SevenNet-l3i5 (machine-learned potential) run on lithium strontium gallium phosphide LiSrGaP2 (#119), uniaxial strain ε = -1% along [110] finished: lowest zone-centre optic mode frequency (negative when imaginary) = 45.16 cm⁻¹
PBE+D3(BJ) run on Ge1 O8 Si3 (#12), biaxially strained by +3% in the (100) plane finished: calculated min. direct gap = 2.976 eV
PET-MAD-S 1.6 (machine-learned potential) run on In3Sr (P63/mmc) finished: average volume per atom = 28.8 Å^3/atom
LDA run on Be1 Cd1 Se1 Te1 (#160) finished: calculated E_g = 0.00 eV
PBE+D3(BJ) run on As1 B1 Ga1 N1 (#187), uniaxial strain ε = +1% along [11-20] (remark: without LO-TO splitting) finished: ω_max(Γ) = 906 cm⁻¹
PET-MAD-S 1.6 (machine-learned potential) run on lithium silver fluoride Li4AgF5 (#166), biaxially strained by +3% in the (0001) plane finished: energy difference ΔE with respect to the unstrained lattice = 7.634 meV atom⁻¹, avg. in-plane stress (+ = tension) = 4.176 GPa
PBE run on yttrium nickel germanide YNi2Ge2 (#139) finished: DOS within ~0.2 eV of E_F = 0.671 states/eV per atom
r2SCAN run on tantalum tungsten molybdenum phosphide TaWMoP3 (#174) finished: DOS within ~0.2 eV of E_F = 0.301 states/eV per atom
PBEsol run on Ge3 Si5 (#38), biaxially strained by +4.5% in the (001) plane finished: lowest zone-centre optic mode frequency (negative when imaginary) = 77.68 cm⁻¹
PET-MAD-S 1.6 (machine-learned potential) run on barium hafnium tin oxide Ba3HfSn2O9 (#123), uniaxial strain ε = -0.5% along [110] finished: energy difference ΔE with respect to the unstrained lattice = 0.257 meV atom⁻¹, σ_uniaxial (tensile > 0) = -1.207 GPa
HSE06@PBE run on cubic spinel ZnIn2O4, +1% (001) biaxial strain, out-of-plane dimension fixed finished: calculated E_g = 2.52 eV
PBE run on Ge1 O2 (#9) (remark: doubtful) finished: directionally averaged hole effective mass (harmonic mean) = 4.934 m0
PBEsol run on rhombohedral double perovskite Ba2BiTaO6, biaxially strained by +0.8% in the (0001) plane finished: ε_zz (z normal to the (0001) plane) = -0.785 %
PBEsol run on Co (#225) finished: bulk modulus K = 237 GPa [expt.: bulk modulus = 182 GPa (300 K)]
PBE run on vanadium tantalum selenide VTaSe4 (#65), uniaxial strain ε = +1.5% along [001] finished: average volume per atom = 23.0 Å^3/atom
PBEsol run on Ag3CuNi2Sn2 (P-4m2), -1.6% biaxial strain in the (001) plane finished: ε_zz (z normal to the (001) plane) = 2.576 %
r2SCAN run on BaSrHf2O6 (P4/mmm), +4.5% shear strain between [110] and [001] finished: energy difference ΔE with respect to the unstrained lattice = 8.417 meV atom⁻¹, shear component of the stress tensor = 4.245 GPa
GFN1-xTB (tight binding) run on Ge5 Si5 Sn2 (#156), uniaxial strain ε = +2% along [11-20] finished: energy difference ΔE with respect to the unstrained lattice = 2.130 meV atom⁻¹, σ_uniaxial (tensile > 0) = 1.424 GPa
PBE+U run on strontium vanadium ruthenium oxide Sr3VRuO7 (#107) finished: calculated band gap on the k-point mesh, which may exceed the true gap (0 if below 0.1 eV) = 0.00 eV
LDA run on β-TiBr3 (P63/mcm), +1.2% biaxial strain in the (0001) plane finished: maximum local spin moment = 0.146 Bohr magnetons, energy difference ΔE with respect to the unstrained lattice = 1.218 meV atom⁻¹, avg. in-plane stress (+ = tension) = 0.611 GPa
PET-MAD-S 1.6 (machine-learned potential) run on rubidium lead cadmium chloride Rb2PbCdCl6 (#123), at 4.5 GPa finished: average volume per atom = 28.6 Å^3/atom
PBE run on copper indium aluminum selenide Cu2InAlSe4 (#164) finished: directionally averaged hole effective mass (harmonic mean) = 0.615 m0, shear modulus (VRH average) = 12.97 GPa, E_Hill = 35.92 GPa, second-order elastic constant C11 = 64.34 GPa, second-order elastic constant C12 = 28.08 GPa
PBEsol run on zirconium titanium carbide Zr2TiC (#194) finished: average volume per atom = 16.9 Å^3/atom
CHGNet 0.3.0 (machine-learned potential) run on ferroelectric LiTaO3, uniaxial strain ε = +1% along [11-20] finished: energy difference ΔE with respect to the unstrained lattice = 0.504 meV atom⁻¹, σ_uniaxial (tensile > 0) = 1.459 GPa